DFT results

Calculations on FeCo2Rh (I-4m2) with r2SCAN yield an average DOS within approximately ±0.2 eV of the Fermi level of 0.700 states/eV per atom, a mean magnitude of the group velocity on the Fermi surface of 3.944 10⁵ m/s, a spin polarization around the Fermi energy of -62.96 % and a largest local spin magnetic moment μ_spin of 3.128 μ_B. Calculations on RePd5 (Cmmm) (+2.4% biaxial strain in the (001) plane) with PBEsol yield an average DOS within approximately ±0.2 eV of the Fermi level of 0.921 states/eV per atom, a strain energy E_s of 14.52 meV atom⁻¹ and an average in-plane normal stress (+ tensile, − compressive) of 6.270 GPa. Calculations on Hf4WMn5 (P4/mmm) with optPBE-vdW yield an average DOS within approximately ±0.2 eV of the Fermi level of 0.995 states/eV per atom and a largest local spin magnetic moment μ_spin of 0.000 μ_B. Calculations on LaMnGe (P4/nmm) (uniaxial ε_[001] = +2%, ε_⊥ = 0) with PBEsol yield an average DOS within approximately ±0.2 eV of the Fermi level of 0.798 states/eV per atom, a spin polarization around the Fermi energy of -70.91 %, a largest local spin magnetic moment μ_spin of 2.022 μ_B, a magnetocrystalline anisotropy energy (positive for an easy axis) of 0.210 meV atom⁻¹, a MCA energy density (+ easy axis, − easy plane) of 1.614 MJ/m³ and an orbital moment of the most magnetic element of 0.015 μ_B. Measurements on unstrained LaMnGe (P4/nmm) find an ordered moment of 3.58 μB (for Mn, 2 K, neutron powder diffraction). With TM, we obtain for CrIr2Ge (Fm-3m) an average DOS within approximately ±0.2 eV of the Fermi level of 0.612 states/eV per atom, a mean magnitude of the group velocity on the Fermi surface of 2.502 10⁵ m/s, a spin polarization around the Fermi energy of 95.30 % and a largest local spin magnetic moment μ_spin of 2.831 μ_B. With r2SCAN, we obtain for Co2CuSn (Fm-3m) an average DOS within approximately ±0.2 eV of the Fermi level of 0.665 states/eV per atom and a mean magnitude of the group velocity on the Fermi surface of 3.149 10⁵ m/s. Calculations on MnFe2CoNi (Fmm2) (-1% [010] uniaxial strain) with vdW-DF2 yield an average DOS within approximately ±0.2 eV of the Fermi level of 1.265 states/eV per atom, a spin polarization around the Fermi energy of -2.60 % and a largest local spin magnetic moment μ_spin of 2.094 μ_B. With BLYP, we obtain for Ti3Mo2Cu (P-3m1) an average DOS within approximately ±0.2 eV of the Fermi level of 0.993 states/eV per atom. Calculations on GaB4NP4 (R3m) with HSE06 yield an average DOS within approximately ±0.2 eV of the Fermi level of 0.092 states/eV per atom. With r2SCAN, we obtain for AuNi2VS4 (P-42m) an average DOS within approximately ±0.2 eV of the Fermi level of 0.578 states/eV per atom, a spin polarization around the Fermi energy of -86.05 % and a largest local spin magnetic moment μ_spin of 0.679 μ_B. Calculations on rock salt indium(III) arsenide with r2SCAN yield an average DOS within approximately ±0.2 eV of the Fermi level of 0.543 states/eV per atom and a mean magnitude of the group velocity on the Fermi surface of 8.011 10⁵ m/s. With PBEsol, we obtain for Sn2Cd3Se2Te3 (R-3m) an average DOS within approximately ±0.2 eV of the Fermi level of 0.214 states/eV per atom. Calculations on RhAgF6 (R-3) with r2SCAN yield an average DOS within approximately ±0.2 eV of the Fermi level of 0.507 states/eV per atom, a spin polarization around the Fermi energy of -99.74 % and a largest local spin magnetic moment μ_spin of 0.833 μ_B. Calculations on vanadium(II) sulfide (Pnma) with LDA (VWN) yield an average DOS within approximately ±0.2 eV of the Fermi level of 0.948 states/eV per atom. Calculations on InGa3N3Sb (Cm) (biaxial ε_∥ = -2.4%, (001) plane) with PBEsol yield an average DOS within approximately ±0.2 eV of the Fermi level of 0.188 states/eV per atom and an average in-plane normal stress (+ tensile, − compressive) of -2.030 GPa. Calculations on Zr2Sn (P6_3/mmc) with LAK yield an average DOS within approximately ±0.2 eV of the Fermi level of 0.297 states/eV per atom.